Simulation summary

Formula  Space group  System  Method  Remark  Result  experiment
tetragonal MgTaOs2  P4/mmm  -  WC  -  reflectance at 589 nm 52.15 %; refractive index at 589 nm 4.733; extinction coefficient at 589 nm 2.587; refractive index at 193 nm 1.456; extinction coefficient at 193 nm 2.860  -
2H-WSe2  P63/mmc  +2.25% shear strain between [1-100] and [11-20]  rev-vdW-DF2  -  onset of strong absorption (10 per μm) 1.814 eV; reflectance at 589 nm 44.27 %; refractive index at 589 nm 4.787; extinction coefficient at 589 nm 0.931; refractive index at 193 nm 1.643; extinction coefficient at 193 nm 2.364  unstrained WSe2 (P63/mmc): refractive index 4.5
monoclinic CrZrN2  C2/m  spin-parallel state  r2SCAN  -  net magnetic moment 0.65 μB per atom  -
hexagonal Mn4SnC2As  P-6m2  -  PBEsol  not the ground state  density 7.911 g/cm³; mean distance to the nearest neighbour 2.139 Å; lattice constant a 3.022 Å; lattice constant c 11.61 Å; mean distance from the Sn site to its 6 nearest neighbours 2.770 Å  -
cubic vanadium  Pm-3n  -  HSE06  -  calculated band gap 0.00 eV  V (Im-3m): band gap 0 eV (a metal, no gap)
monoclinic La2ScAlO6  C2/m  -  SevenNet-0+D3(BJ) (machine-learned potential)  -  volume 12.0 Å³ per atom  -
HgCN2  P21/c  -1% biaxial strain in the (001) plane  HSE06  -  calculated band gap 3.06 eV  -
Sr2HfSnSe6  P4mm  -  PBEsol  -  volume 28.6 Å³ per atom  -
CuCrO4  Cmcm  -  r2SCAN  doubtful: this method may have relaxed the cell to another structure than the given one  lattice constant a 5.510 Å; lattice constant b 8.069 Å; lattice constant c 6.270 Å; density 4.278 g/cm³  a = 5.439, b = 8.972, c = 5.89 Å (CrVO4 structure type, orthorhombic, 300 K, Cmcm setting, x-ray powder diffraction, on the paper's own axes)
tetragonal SrZnBiF  P4/nmm  under biaxial strain of +1.5% in the (001) plane  r2SCAN  -  lattice constant a 4.434 Å; lattice constant c 9.377 Å; density 6.863 g/cm³; mean distance to the nearest neighbour 2.676 Å; shortest distance from Sr to its first shell of neighbours 2.541 Å; longest distance from Sr to its first shell of neighbours 2.541 Å  -
monoclinic C2H8FN4O4P  Cc  -  r²SCAN+D3(BJ)-ATM  -  calculated band gap 5.59 eV  -
FeCl2  R-3m  -  rev-vdW-DF2  -  volume 20.3 Å³ per atom  volume 21.91 Å³/atom (diffraction)